Computed values

forsterite (magnesium orthosilicate) (Pnma, orthorhombic)
functional: PBE
cell volume per atom: 10.7 Å³ per atom
experiment: volume 10.31 Å³/atom (77 K, diffraction)

PtPdSi2 (Pmc21), +2.4% biaxial strain in the (010) plane
functional: MACE-MPA-0 (machine-learned potential)
cell volume per atom: 15.4 Å³ per atom

N2PbSe2W (P4mm, tetragonal)
functional: PBE+D3(BJ)
cell volume per atom: 19.7 Å³ per atom

CoRh (P-6m2, hexagonal)
functional: PBE
remark: doubtful: it includes the strain energy of another functional's geometry
ΔEf: 0.06 eV atom⁻¹